Measurements on Ag3AsS4 (Pmn21) find a volume of 22.33 Å³/atom (diffraction). According to r2SCAN+rVV10, Ag3AsS4 [Pmn2_1] has a cell volume per atom of 21.8 Å³ per atom. At the DFT-HSE06 level, LaMnSbO6 [P312] shows an enthalpy of formation of -2.21 eV per atom. According to DFT-r2SCAN, SmUN2 [P4/mmm] (remark: 4f levels left out) has a calculated band gap of 0.00 eV. At the DFT-HSE06 level, MgMn5O8 [I-4m2] shows a cell volume per atom of 11.1 Å³ per atom. At the r2SCAN+U level, Ba7Fe7F34 [C2/m] shows a cell volume per atom of 15.2 Å³ per atom. At the DFT-HSE06 level, KCa7V8O16 [C2] shows a net magnetic moment μ of 0.16 Bohr magnetons per atom. At the DFT-r2SCAN level, the (11-2) surface of Pd13Se2 [P-1] shows a surface formation energy of 1.19 J/m². According to r2SCAN+rVV10, Na3SmBr6 [R3] has a mass per unit volume of 3.80 g/cm³ and a formation energy with respect to competing phases of 25 meV/atom.